Computed values

Ba3Al2Si2 (barium aluminum silicide) (space group Immm) (+3% biaxial strain in the (100) plane) was studied in PET-OMAD-S (machine-learned potential), where its cell volume per atom equals 31.7 Å³/atom. As measured, unstrained Ba3Al2Si2 (Immm) has a volume of 29.86 Å³/atom (diffraction).
Within PBEsol, B33 CuZr is found to have a cell volume per atom of 16.9 Å³/atom.
rutile GeO2 (space group P4_2/mnm) was studied in PBEsol, where its cell volume per atom equals 9.4 Å³/atom. When GeO2 (P42/mnm) is measured, the volume is 9.26 Å³/atom (diffraction).
CsCdBr3 (space group P63/mmc) was studied in PBE, where its cell volume per atom equals 37.3 Å³/atom. Experimentally, CsCdBr3 (P63mc) has a volume of 34.87 Å³/atom (293 K, diffraction).
AgFeC2O6 (space group R-3) (-2% uniaxial strain along [0001]) was studied in PET-OMat-S (machine-learned potential) (remark: not the ground state), where its cell volume per atom equals 11.2 Å³/atom.
Within PBE, ZrTi6N7 (space group R-3m) (+1.5% uniaxial strain along [1-100]) is found to have a cell volume per atom of 10.0 Å³/atom.
HfCoSi (hafnium cobalt silicide) (space group F-43m) was studied in PET-OMat-S (machine-learned potential), where its cell volume per atom equals 16.1 Å³/atom.
Within PBE+D3, Hg4S2SeTe (space group P3m1) (P3m1 order with 40% unlike pairs) is found to have a cell volume per atom of 29.6 Å³/atom.
Within PBEsol, In4GaPSb4 (space group Cm) is found to have a cell volume per atom of 31.3 Å³/atom.
Cs2KAgF6 (cesium potassium silver fluoride) (space group Fm-3m) was studied in PBE+D4, where its cell volume per atom equals 20.4 Å³/atom. Experiment gives it a volume of 19.31 Å³/atom (diffraction).
Within r2SCAN, Mg3Zn3S5Se (space group P3m1) (-0.75% uniaxial strain along [11-20]) is found to have a cell volume per atom of 21.5 Å³/atom.
Within r2SCAN, BaSb2O6 (space group P-31m) (-1.2% biaxial strain in the (0001) plane) is found to have a cell volume per atom of 15.6 Å³/atom. As measured, unstrained BaSb2O6 (P-31m) has a volume of 15.59 Å³/atom (294 K, diffraction).
Within MACE-MPA-0 (machine-learned potential), Ca2CuAsO4 (space group P4/mmm) is found to have a cell volume per atom of 13.2 Å³/atom.
Within PBE, hexagonal PtSn (-1% uniaxial strain along [11-20]) is found to have a cell volume per atom of 20.9 Å³/atom. Experiment gives unstrained PtSn (P63/mmc) a volume of 19.78 Å³/atom (diffraction).
K4BeP2 (potassium beryllium phosphide) (space group R-3m) was studied in PBE, where its cell volume per atom equals 32.7 Å³/atom. Experimentally, K4BeP2 (R-3m) has a volume of 32.36 Å³/atom (diffraction).
Within PET-OMAD-S (machine-learned potential), WS3 (tungsten sulfide) (space group P4/nmm) (remark: doubtful: it relaxed to a cell whose proportions differ from the given one's by over 8%) is found to have a cell volume per atom of 28.4 Å³/atom.
Within WC, rock-salt CaO (space group Fm-3m) is found to have a cell volume per atom of 13.6 Å³/atom. Experimentally, it has a volume of 13.92 Å³/atom (298 K, diffraction).
half-Heusler LuNiSb (space group F-43m) was studied in PBE, where its cell volume per atom equals 20.6 Å³/atom. As measured, LuNiSb (F-43m) has a volume of 20.04 Å³/atom (diffraction).
Ti4CN (space group I-4m2) (-1% uniaxial strain along [100]) was studied in PET-MAD-S 1.6 (machine-learned potential), where its cell volume per atom equals 12.9 Å³/atom.
Within SevenNet-l3i5+D3(BJ) (machine-learned potential), CsNaTa2O6 (space group P4/mmm) is found to have a cell volume per atom of 13.2 Å³/atom.
Within PET-OMat-S (machine-learned potential), wurtzite BeS (at 20 GPa) is found to have a cell volume per atom of 12.4 Å³/atom.
Within PBE, TaSi4CGe4 (space group Imm2) is found to have a cell volume per atom of 19.8 Å³/atom.
CdNiO2 (cadmium nickel oxide) (space group R-3m) (+2.4% biaxial strain in the (0001) plane) was studied in PBE, where its cell volume per atom equals 11.6 Å³/atom.
intermetallic Ni4AgAuSn2 (space group P4/mmm) (+0.75% biaxial strain in the (001) plane) was studied in PBE, where its cell volume per atom equals 14.9 Å³/atom.
Within r2SCAN, Pb3ZrTi2O9 (lead zirconium titanium oxide) (space group Pmm2) (+1% biaxial strain in the (100) plane) is found to have a cell volume per atom of 13.7 Å³/atom.
ordered PbS0.5Se0.5 (space group Pmm2) (+1% uniaxial strain along [010]) was studied in PET-OMAD-S (machine-learned potential), where its cell volume per atom equals 27.4 Å³/atom.
Within LDA, Na2HCl (space group R-3m) is found to have a cell volume per atom of 17.2 Å³/atom.
Zr2CN (space group P4/mmm) was studied in MS2, where its cell volume per atom equals 12.5 Å³/atom.
Li6NBr3 (space group Fm-3m) (at 4 GPa) was studied in PBE, where its cell volume per atom equals 16.2 Å³/atom. Experimentally, Li6NBr3 (Fm-3m) at ambient pressure has a volume of 17.59 Å³/atom (diffraction).
CdB2ZrO6 (space group R-3) (+1% biaxial strain in the (0001) plane) was studied in PBEsol, where its cell volume per atom equals 10.9 Å³/atom.
TiNbC2 (titanium niobium carbide) (space group P4/mmm) (+1.5% biaxial strain in the (001) plane) was studied in PBEsol, where its cell volume per atom equals 10.8 Å³/atom.
ordered In0.5Ga0.5As0.5Sb0.5 (space group R3m) was studied in PBEsol, where its cell volume per atom equals 28.6 Å³/atom.